First-principles data

With DD-PBE0, we obtain for ordered Mg0.5Cd0.5S0.5Se0.5 (space group No. 156) (biaxial ε∥ = -1%, (0001) plane) a calculated electronic band gap of 2.54 eV.
Calculations on ordered Ga0.5Al0.5N (space group No. 166) (pressure: 3 GPa) with DFT-r2SCAN yield a calculated electronic band gap of 2.74 eV.
Calculations on the Sc-Cu-In compound Sc2Cu3In2 (space group No. 166) with r2SCAN+SOC yield a calculated electronic band gap of 0.00 eV.
Calculations on ordered Ge0.25Si0.75 (space group No. 115) (biaxial ε∥ = +1.5%, (001) plane) with sX-LDA yield a calculated electronic band gap of 0.53 eV.
With HSEsol, we obtain for BC8 elemental silicon a calculated electronic band gap of 0.00 eV. In experiments on Si (Ia-3), the band gap is 0.03 eV (far-infrared transmission).
With evGW0@r2SCAN, we obtain for CaClI (space group C2/m) (+3% uniaxial strain along [001]) (remark: doubtful: the step to a band edge, which was taken from another method's bands, may not hold here) a calculated electronic band gap of 6.74 eV.
With r2SCAN+D3(BJ), we obtain for Si4S7O (space group P1) a calculated electronic band gap of 2.79 eV.
Calculations on the Ag-In-Sn-Bi compound AgIn2SnBi (space group No. 156) with DFT-HSE06 yield a calculated electronic band gap of 0.00 eV.
Calculations on ScInTe3 (scandium indium telluride) (space group No. 11) with DD-r2SCANH yield a calculated electronic band gap of 1.44 eV.
Calculations on Y2Ge2O7 (space group C2/m) with DD-r2SCANH yield a calculated electronic band gap of 7.51 eV.
With DFT-r2SCAN, we obtain for Sr2AuAs (strontium gold arsenide) (space group No. 225) a calculated electronic band gap of 0.75 eV.
With PBEsol+D3(BJ), we obtain for Cs3BrI2 (space group P-3m1) a calculated electronic band gap of 4.03 eV.
Calculations on Ga3Sb3Te4Se2 (space group P-1) with WC yield a calculated electronic band gap of 0.00 eV.
With HSE03, we obtain for the V-Fe compound V2Fe (space group No. 70) a calculated electronic band gap of 0.00 eV.
Calculations on LaSrAsS (space group No. 160) with DFT-PBEsol yield a calculated electronic band gap of 0.57 eV.
Calculations on Cd3Se2Te (space group No. 156) (+3% biaxial strain in (0001), no Poisson relaxation) with DFT-HSE06 yield a calculated electronic band gap of 0.95 eV.